{"formula": "Zn3Pb5O8", "sg": "P4mm", "xc": "r²SCAN+rVV10", "remark": "doubtful: it includes the strain energy of another functional's geometry", "energy of formation [eV/atom]": -1.24}
{"formula": "Zn5SeTe4", "sg": "R3m", "xc": "r2SCAN", "energy of formation [eV/atom]": -0.61}
{"formula": "Mg2SnCdS4", "sg": "P4/mmm", "xc": "r2SCAN", "remark": "doubtful: it includes the strain energy of another functional's geometry", "energy of formation [eV/atom]": -1.03}
{"formula": "TeSe", "sg": "F-43m", "xc": "SevenNet-0 (machine-learned potential)", "energy of formation [eV/atom]": 0.19}
{"formula": "SnHfO4", "sg": "P-421m", "xc": "SevenNet-l3i5 (machine-learned potential)", "energy of formation [eV/atom]": -2.56}
{"formula": "NbVSe4", "sg": "Cmmm", "xc": "LDA", "remark": "not the ground state; doubtful: it includes the strain energy of another functional's geometry", "energy of formation [eV/atom]": -0.60}
{"formula": "Na2GeO2", "sg": "P212121", "xc": "PBE+D3(BJ)", "remark": "doubtful: it includes the strain energy of another functional's geometry", "energy of formation [eV/atom]": -1.55}
{"formula": "MnP-type manganese arsenide", "sg": "Pnma", "xc": "PBEsol", "remark": "not the ground state; doubtful: it includes the strain energy of another functional's geometry", "energy of formation [eV/atom]": -0.20, "expt.": "MnAs (P63/mmc): formation enthalpy = -56.9 kJ/mol"}